DFT results

| formula | symmetry | system | theory | volume per atom [Å³/atom] | observed |
|---|---|---|---|---|---|
| Nb2AsP | Imm2 | - | PBE | 16.9 | - |
| SnPbSr₂O₆ | Fm3̄m | - | MACE-MPA-0 (machine-learned potential) | 14.8 | - |
| Bi₂Sb₂Se₃Te₃ | Cm | - | PBE+D3(BJ) | 29.9 | - |
| RuPt₅Ge₂Si | Pm | - | PET-OMat-S (machine-learned potential) | 15.5 | - |
| CuIr | P6̄m2 | - | PBEsol | 13.0 | - |
| 312 MAX phase Ti₃C₂Ge | - | - | r²SCAN | 12.3 | - |
| PtCoMn₂ | P4/mmm | - | r²SCAN | 13.3 | - |
| Al₂GaP₃ | P3m1 | (0001) in-plane biaxial strain of -0.8% | PET-OMat-S+D3(BJ) (machine-learned potential) | 20.0 | - |
| Hf₂InCsSe₆ | Amm2 | at 4 GPa | PBEsol | 26.6 | - |
| hexagonal NiMg₂ | P6₂22 | - | PET-OMat-S (machine-learned potential) | 17.0 | volume = 17.17 Å³/atom (diffraction) |
| rhombohedral Bi₂Se₃ | R3̄m | - | GFN1-xTB (tight binding) | 25.7 | volume = 28.38 Å³/atom (diffraction) |
| ZrHf₃O₈ | Cmmm | at 10 GPa | optB88-vdW | 10.4 | - |
| Co₃Fe | Cmmm | (001) in-plane biaxial strain of +2.4% | MACE-MPA-0 (machine-learned potential) | 11.6 | - |
| LiNa₃Cl₃I | R3m | (0001) in-plane biaxial strain of -1% | SevenNet-l3i5+D3(BJ) (machine-learned potential) | 22.6 | - |
| Sn2Ge5Si | R3m | -1% biaxial strain in the (0001) plane | MACE-MPA-0 (machine-learned potential) | 25.3 | - |
| VGe₃ | Pm3̄n | +0.8% uniaxial deformation along [111] | PBEsol | 15.7 | - |